BaLaCuTe3 (Pnma): calculated and measured properties

Volume
- calculated, r2SCAN+rVV10: 33.16 Å³/atom
- calculated, HSEsol: 32.63 Å³/atom
- calculated, HSE: 32.14 Å³/atom
- calculated, r²SCAN: 33.99 Å³/atom
- experiment: 32.60 Å³/atom (diffraction)